Pb4SSeTe2 (#6) by r2SCAN+rVV10 => minimum optical phonon frequency ω_min at the Γ point (imaginary modes negative) 20.93 cm-1
rock-salt SiC (#225) by DFT (r2SCAN) => mean atomic volume 8.2 Å³ per atom; vs expt.: SiC (R3m): volume 10.35 Å³/atom (diffraction)
SiO2 (C2221), at 6 GPa by DFT (r2SCAN) => a 4.508 angstrom, unit-cell edge length b 8.528 angstrom, c-axis lattice parameter 7.722 angstrom, D_calc 2.688 g cm⁻³, mean nearest-neighbour distance 1.600 angstrom, shortest center-to-vertex distance in the O coordination polyhedron 1.592 angstrom; vs expt.: SiO2 (C2221): a = 5.034, b = 8.755, c = 8.212 Å (diffraction, on the paper's own axes); SiO2 (α-tridymite, C2221) at ambient pressure: density 2.26 g/cm³
hexagonal Ga2S3, biaxial ε_∥ = -1%, (11-20) plane by PET-OMat-S (machine-learned potential) => mean atomic volume 22.5 Å³ per atom; vs expt.: unstrained Ga2S3 (Cc): volume 21.34 Å³/atom (294 K, diffraction)
AgCu6In (P-6m2) by DFT-PBEsol => bulk modulus B_0 140 GPa
HfV5C3N3 (#156) by DFT (LDA) => DOS within ~0.4 eV of E_F 0.537 states/eV per atom
Cd2HgZnSe4 (#160) by optB88-vdW (remark: doubtful: it includes the strain energy of another functional's geometry) => ΔH_f -0.48 eV atom⁻¹
Sn2BiSbSe5 (#160) by LAK (remark: doubtful: it includes the strain energy of another functional's geometry) => ΔH_f -0.25 eV atom⁻¹
wolframite-type ScTaO4, biaxial ε_∥ = +1.5%, (010) plane by HSE12s => minimum optical phonon frequency ω_min at the Γ point (imaginary modes negative) 120.1 cm-1
LiBiCl6 (#149) by hybrid DFT (HSE06) => average electron effective mass 0.61 m0
La2ZnHg5Si2 (#38) by DFT-PBEsol => mean atomic volume 22.0 Å³ per atom
Li2CdI4 (#111), +2.4% biaxial (001) strain at constant perpendicular cell length by DFT-PBEsol => minimum optical phonon frequency ω_min at the Γ point (imaginary modes negative) 36.23 cm-1, relative permittivity ε_r (electronic contribution, averaged over directions) 3.716, isotropically averaged refractive index n(λ → ∞) 1.928, extraordinary minus ordinary refractive index 0.005
In2Sc3P5 (#12) by DFT-PBEsol => ΔH_f -0.83 eV atom⁻¹
WGe2 (#139) by r2SCAN+SOC => DOS within ~0.2 eV of E_F 0.216 states/eV per atom, Fermi-surface average of v_F 4.489 10⁵ m/s
MgLa2SiO6 (I4/m), +2.4% biaxial strain in the (001) plane, other dimensions held by hybrid DFT (HSE06) => theoretical minimum direct band gap 5.191 eV, strain energy 15.26 meV/atom, average in-plane stress (tensile positive) 9.077 GPa
FePtNi10 (C2/m), -0.8% uniaxial strain along [010] by DFT-PBEsol => minimum optical phonon frequency ω_min at the Γ point (imaginary modes negative) 113.5 cm-1